Calculated properties

rutile VO2 (100) surface in P4_2/mnm, film 11.3 angstroms in thickness by MACE-MPA-0 (machine-learned potential) -> surface energy per unit area 0.77 J/m^2
Li2CN2 in I4/mmm by PBE0@PBE -> calculated band gap 5.57 eV
MnSb (11-20) surface in P6_3/mmc, film 6.0 angstroms in thickness by DFT-PBEsol -> density of states within about 0.4 eV of the Fermi energy 0.703 states/eV per atom, spin polarization near the Fermi level -3.11 %, maximum spin magnetic moment on a single atom 3.415 Bohr magnetons
YSi2TaO8 in I-4m2, neutral Ta antisite on the Si site (site 2 of 2), simulation box of 36 atoms by DFT-PBE -> total magnetic moment per cell 1 Bohr magnetons, maximum spin magnetic moment on a single atom 0.225 Bohr magnetons
SnMgTiTe4 in R3m, ultrathin sheet, 2-layer by DFT-r2SCAN (remark: doubtful) -> WF 5.11 eV
Ba2ZrSnO6 in P4/mmm by DFT-PBEsol -> cell length a 4.165 Å, c 8.260 Å
SnSi2O6 in C2 by MACE-MPA-0 (machine-learned potential) -> V/N 14.9 Å³/atom
4H-SiC (10-10) surface, H-passivated thin film, t = 8.0 Å by PBE0@PBE -> calculated band gap 4.43 eV [measured: bulk SiC (4H, P63mc): band gap 3.1 eV (298 K)]
α-Ta2C in P-3m1, N substituting for C, 1 in 9 by DFT-r2SCAN -> ΔE_sub -0.87 eV
TaZrTeS3 in Pm by PBE+D3(BJ) -> V/N 21.9 Å³/atom
Bi2S2Se, ultrathin sheet by DFT-HSE06 (remark: doubtful) -> ionization potential 6.55 eV
Ru2NiSi6 in Immm by DFT-r2SCAN -> V/N 14.0 Å³/atom
AuCuSn8 in C222 by RPBE -> calculated band gap 0.00 eV
NbMoSSe3 in P3m1, Mo-site In (next to 6 Se), 1 out of 6 by optB88-vdW (remark: doubtful: it includes the strain energy of another functional's geometry) -> ΔE_sub 3.56 eV
SrLaCuO4 in I4mm by vdW-DF-cx -> density of states within about 0.2 eV of the Fermi energy 0.240 states/eV per atom
Bi2GeO5 in Cmc2_1, Ge-site Si, 1 out of 4 by DFT-HSE06 -> calculated max. energy gap near EF 3.860 eV, calculated E_LUMO − E_HOMO 3.860 eV [measured: Bi2GeO5 (orthorhombic, Cmc21): optical gap 3.35 eV (powder, nanostructure, from absorption edge near 370 nm, nanosheet microflowers, UV-vis diffuse reflectance)]
BN in Fmm2, ultrathin sheet, 4-layer by rev-vdW-DF2 -> cleavage energy 0.37 J/m^2
ZrSiC2 in P3m1, neutral Zr vacancy defect (site 2 of 3), 36-atom host supercell, chemical potentials taken from the elemental phases by SevenNet-0+D3(BJ) (machine-learned potential) -> E_f 7.64 eV
vacancy-ordered double perovskite Cs2PtBr6 in Fm-3m, (110) surface, 7.5 Å film by DFT-PBEsol -> calculated direct band gap 1.595 eV [measured: bulk Cs2PtBr6 (Fm-3m): optical gap 1.88 eV (powder)]
NbSe2 in P6_3/mmc, ultrathin sheet, 4-layer by PBE+D3(BJ) -> cleavage energy 0.67 J/m^2
sperrylite (PtAs2), Pt-site Ir, 1 out of 8 by r2SCAN+rVV10 (remark: doubtful: it includes the strain energy of another functional's geometry) -> ΔE_sub 0.37 eV
Lu4O3S3 in Pm by MACE-MPA-0 (machine-learned potential) -> Debye temperature ΘD from the average sound velocity 250.1 K
SiGe in P6_3mc, neutral Si vacancy defect (site 1 of 2), simulation box of 32 atoms by DFT-PBEsol -> average outward displacement of the defect's nearest neighbors -0.543 Å, maximum atomic displacement in the host lattice 1.986 Å
body-centered cubic Nb (111) surface, film 4.8 angstroms in thickness by optB88-vdW (remark: doubtful: it includes the strain energy of another functional's geometry) -> surface energy per unit area 2.49 J/m^2 [measured: Nb (Im-3m): mean surface energy 2.1 J/m² (high temperature, printed temperature unit doubtful)]
Ge2Si3 in Cm by HSE06@PBE (remark: doubtful: the k-points may have missed a band edge, or a crossing of bands) -> calculated max. energy gap near EF 1.139 eV, calculated E_LUMO − E_HOMO 1.139 eV
Pd8SnPb3Ge4 in Cm by PET-OMAD-S (machine-learned potential) -> V/N 18.0 Å³/atom
KAsF6 (11-20) surface in R-3, film 3.7 angstroms in thickness by DFT-PBEsol -> E_vac − E_CBM 3.77 eV
Li2MgAg4Zn in R-3m, neutral Mg-on-Li antisite, 32-atom cell by DFT-r2SCAN -> density of states within about 0.4 eV of the Fermi energy 0.278 states/eV per atom
CdZnSSe in P3m1, Cu substituting for Zn, 1 in 9 by DFT-r2SCAN (remark: doubtful) -> total magnetic moment per cell 0.473 Bohr magnetons, maximum spin magnetic moment on a single atom 0.147 Bohr magnetons
Li3PS4 (100) surface in I-42m, film 8.3 angstroms in thickness by r2SCAN+rVV10 -> calculated direct band gap 2.424 eV
Nb6B3C in Amm2 by PET-OMAD-S (machine-learned potential) -> V/N 12.2 Å³/atom
Co3NiB2 in Cmmm, Co-site Fe (site 3 of 3), 1 out of 18 by DFT-PBEsol -> cell length a 4.173 Å, unit cell dimension b 6.974 Å, c 6.940 Å, mean dopant-site bond length (CN = 15) 2.436 Å, relative change in mean atomic volume 0.172 %